Task: estimate the WC result for MnFe2 (No. 164) (ε_biax = +1.5% in the (0001) plane, all other strains zero).
Answer: density of states within about 0.2 eV of the Fermi level 1.286 states/eV per atom, mean Fermi velocity 2.663 10⁵ m/s, spin polarisation near the Fermi level 52.82 % and largest spin moment on one atom 2.125 μB

Task: estimate the PBE result for PtNiGeSi (No. 99) (+4.5% equibiaxial strain in (010)).
Answer: lattice constant c 5.225 Å, density 10.15 g/cm³, mean distance to the nearest neighbour 2.502 Å, shortest distance from Ge to its first shell of neighbours 2.485 Å, longest distance from Ge to its first shell of neighbours 2.634 Å and strain normal to the (010) plane -6.409 %

Q: What does PBE give for BeCd2S2Se (P3m1)?
A: The calculated smallest direct gap is 1.494 eV.

Q: What does PBE give for α-GaN?
A: The lattice constant a is 3.219 Å, the lattice constant c is 5.245 Å, the density is 5.909 g/cm³, the mean distance to the nearest neighbour is 1.968 Å and the shortest distance from Ga to another atom is 1.968 Å.
In experiments on it, a = 3.188, c = 5.183 Å (wurtzite) and the density is 6.085 g/cm³ (wurtzite).

Q: What does PBE+D3(BJ) give for HfSn2S6 (No. 12)?
A: The volume is 22.4 Å³/atom.

Q: What does MS2 give for inverse Heusler Fe2NiSi (at 20 GPa)?
A: The density of states within about 0.2 eV of the Fermi level is 0.575 states/eV per atom, the mean Fermi velocity is 4.113 10⁵ m/s, the spin polarisation near the Fermi level is -30.60 % and the largest spin moment on one atom is 2.533 μB.

Task: estimate the r2SCAN result for LaLuSc2O6 (No. 6).
Answer: mean distance from the Sc site to its first shell of neighbours 2.173 Å

Q: What does r2SCAN+rVV10 give for WMo3Te8 (No. 25) (-2% equibiaxial strain in (010))?
A: The calculated band gap is 0.85 eV.

Task: estimate the LDA result for In3GaAs2Bi2 (No. 160).
Answer: lowest optical phonon at the zone centre (negative if imaginary) 22.79 cm⁻¹

Q: What does HSE06 give for a 2D form of BiSbSe3 (+1% equibiaxial in-plane strain) (remark: doubtful)?
A: The ionization energy is 6.03 eV.

Q: What does SCAN give for CsCl-type CsI?
A: The volume is 48.6 Å³/atom.
In experiments on CsI (Pm-3m), the volume is 47.62 Å³/atom (diffraction).

Q: What does PBEsol give for LaAl2Pb2 (No. 164)?
A: The volume is 27.6 Å³/atom.

Q: What does r2SCAN give for stannite Cu2CoSnSe4 (+1.2% equibiaxial strain in (110))?
A: The net moment is 0.35 μB/atom.

Task: estimate the PBEsol result for Fe3CoPt3Ni5 (No. 47).
Answer: longest distance from Pt to its first shell of neighbours 2.671 Å

Q: What does MACE-MPA-0 (machine-learned potential) give for IrNiSi (No. 216) (remark: without LO-TO splitting)?
A: The top optical phonon is 230 cm-1.

Q: What does PBE give for ZnSnO3 (No. 8)?
A: The lattice constant a is 13.32 Å, the lattice constant b is 3.271 Å, the lattice constant c is 6.218 Å, the density is 5.842 g/cm³, the mean distance to the nearest neighbour is 1.992 Å and the β of the conventional cell is 103.1 °.

Q: What does PBEsol give for orthorhombic PtSi ([100], [001] shear strain component = +3.6%)?
A: The mean distance to the nearest neighbour is 2.416 Å, the shortest distance from Pt to its first shell of neighbours is 2.389 Å and the longest distance from Pt to its first shell of neighbours is 2.914 Å.

Q: What does PBE give for NaLaZr2O6 (Cm)?
A: The volume is 14.3 Å³/atom.

Task: estimate the PET-OMAD-S (machine-learned potential) result for ZrCuSiAs (No. 129) (+1% equibiaxial strain in (001)).
Answer: energy relative to the unstrained cell 2.243 meV/atom and mean in-plane stress, positive in tension 2.279 GPa

Q: What does optB88-vdW give for HfZr3O8 (Cmmm) (remark: doubtful)?
A: The hole mass (harmonic mean over directions) is 0.723 m_e.

Task: estimate the PBEsol result for Ni4GeSi3 (No. 146).
Answer: lattice constant a 6.371 Å, lattice constant c 7.911 Å, density 7.017 g/cm³ and mean distance to the nearest neighbour 2.365 Å

Task: estimate the GFN1-xTB (tight binding) result for InGa2As3 (No. 156).
Answer: shear modulus (Hill average) 23.45 GPa, Young's modulus (Hill average) 62.14 GPa, elastic constant C11 92.27 GPa, elastic constant C12 42.10 GPa, elastic constant C13 39.42 GPa and elastic constant C33 107.2 GPa

Task: estimate the revPBE+D3(BJ) result for CdPbSeTe (No. 156).
Answer: volume 35.6 Å³/atom

Task: estimate the LDA result for zinc-blende CuCl (F-43m).
Answer: calculated smallest direct gap 0.527 eV
Experiment gives CuCl (F-43m) a band gap of 3.4 eV (direct).

Q: What does r2SCAN+D3(BJ) give for β-Y2Si2O7 (C2/m) (+1.5% uniaxial strain along [010]) (remark: without LO-TO splitting)?
A: The top optical phonon is 1095 cm-1.

Task: estimate the r2SCAN result for Cu3Au-type HfIr3.
Answer: density of states within about 0.2 eV of the Fermi level 0.644 states/eV per atom and mean Fermi velocity 5.087 10⁵ m/s

Q: What does r2SCAN+rVV10 give for Al2NP (No. 187)?
A: The calculated smallest direct gap is 1.276 eV.

Q: What does LDA give for GaAlNAs (No. 156) (lattice fixed to that of GaAlNP) (remark: doubtful: differences from other cells or methods may come from unequal k-meshes, smearings or other settings; without LO-TO splitting)?
A: The top optical phonon is 586 cm-1.

Q: What does LDA give for SnGe4Si7 (Cm)?
A: The volume is 21.2 Å³/atom.

Q: What does SevenNet-0 (machine-learned potential) give for MoFeNi2P2 (Amm2) (-2% biaxial strain in the (001) plane)?
A: The volume is 11.6 Å³/atom.

Q: What does r2SCAN give for CdHgMn2S4 (No. 156) (remark: not the ground state)?
A: The volume is 24.0 Å³/atom.

Q: What does AM05 give for ScCd4 (No. 87) (uniaxially strained by -3% along [001]) (remark: doubtful: it includes the strain energy of another functional's geometry)?
A: The energy relative to the unstrained cell is 5.519 meV/atom.